First-principles data

PBE run on Ta3NbC4 (Pmmm), -0.75% uniaxial strain along [001] finished: maximum first-shell Ta–neighbour separation r_max = 2.245 Å, strain averaged over the two transverse directions = 0.190 %
PET-OMAD-S (machine-learned potential) run on CoMoSi (Amm2), +0.5% [001] uniaxial strain finished: E(ε) − E(0) = 0.366 meV/atom, σ_uniaxial (tensile > 0) = 1.853 GPa
PET-OMAD-S (machine-learned potential) run on HfO₂ (Pca2₁) finished: G_VRH = 112.6 GPa, Young's modulus E in the Hill approximation = 287.9 GPa, energy relative to the P21/c phase = 22.67 meV/atom [measured: HfO2 (P21/c): shear modulus = 109.2 GPa (powder, sonic resonance at room temperature), Young's modulus = 283.6 GPa (powder, sonic resonance at room temperature)]
WC run on Zr₃Si₃N₈ (C2), external pressure of 8 GPa finished: calculated band gap = 1.5 eV
PET-OMat-S (machine-learned potential) run on In₂EuSi₂ (P4mm) finished: lowest optical phonon frequency at Γ (imaginary shown as negative) = 56.17 cm^-1
vdW-DF-C09 run on ordered Cd₀.₈Zn₀.₂Te (Imm2), (001)-plane biaxial strain: -3% finished: atomic volume = 33 Å3/atom
PBEsol run on WTaS₃Se, nanosheet, uniaxially strained in-plane by +1%, normal to a shortest lattice vector finished: in-plane lateral strain = -0.244 %
r²SCAN run on NiCo₄Ge (P-6m2), external pressure of 5 GPa finished: atomic volume = 11 Å3/atom
PBE run on GaIn₅Li₆ (P3m1) finished: formation enthalpy = -0.3 eV per atom
PBEsol run on TiZrN₂O (Cm), +1.6% [100] uniaxial strain finished: calculated band gap = 1.2 eV
PBEsol run on ordered Hf₀.₂₅Ti₀.₇₅N (Pm-3m) finished: electronic density of states near the Fermi level (within about 0.2 eV) = 0.406 states/eV per atom
PBEsol run on CaCu5-type Co₅La (P6/mmm), -0.5% [1-100] uniaxial strain finished: strain averaged over the two transverse directions = 0.184 %
PBE run on NbTaNa₂O₆ (R3), (0001)-plane biaxial strain: +0.75% finished: E(ε) − E(0) = 1.300 meV/atom, mean in-plane stress (negative in compression) = 2.060 GPa
HSE06@PBE run on cubic diamond (C) finished: calculated band gap = 5.2 eV [measured: band gap = 5.45 eV (diamond)]
PET-OMAD-S (machine-learned potential) run on Al₂InAs₃ (P3m1), cell parameters taken from InAl₂Sb₃ finished: G_VRH = 25.82 GPa, Young's modulus E in the Hill approximation = 53.51 GPa, C11 = 54.71 GPa, C12 = 2.47 GPa, C13 = 0.03 GPa, C33 = 58.57 GPa
PBE run on NbTiSi₂ (Pmmm), -3% [010] uniaxial strain finished: electronic density of states near the Fermi level (within about 0.2 eV) = 0.583 states/eV per atom, mean magnitude of the group velocity on the Fermi surface = 4.615 10⁵ m/s, E(ε) − E(0) = 7.041 meV/atom, σ_uniaxial (tensile > 0) = -4.700 GPa
PET-OMAD-S+D3(BJ) (machine-learned potential) run on Al₄GaYN₆ (Cm) (remark: without LO-TO splitting) finished: maximum zone-center phonon frequency (no LO-TO splitting) = 786 cm^-1
r²SCAN run on KYO₂ (P6₃/mmc), external pressure of 1.5 GPa finished: length of lattice vector a = 3.473 Å, c-axis lattice parameter = 14.11 Å, theoretical density = 3.605 g cm⁻³, mean nearest-neighbour distance = 2.324 Å, average Y-site bond length (6 nearest neighbors) = 2.293 Å
vdW-DF-cx run on RuPbO₄ (Cmmm) finished: formation enthalpy = -1.0 eV per atom
PET-OMat-S+D3(BJ) (machine-learned potential) run on Ga₆TeSe₃S₂, nanosheet finished: mean 2D Young's modulus = 67.30 N/m
GFN1-xTB (tight binding) run on CSi₉ (I-4), under +1.5% shear between [100] and [001] finished: E(ε) − E(0) = 0.946 meV/atom, shear stress τ = 1.048 GPa
MACE-MPA-0 (machine-learned potential) run on WTiC (Pna21), -0.75% biaxial strain in the (001) plane finished: E(ε) − E(0) = 2.055 meV/atom, mean in-plane stress (negative in compression) = -3.502 GPa
PBE run on Al₆PAs₃Sb₂ (P3m1), external pressure of 2 GPa finished: atomic volume = 24 Å3/atom
PBE run on HgMn₂Te₃ (I-4m2), AFM, alternating (100) planes finished: maximum spin magnetic moment on a single atom = 4.114 Bohr magnetons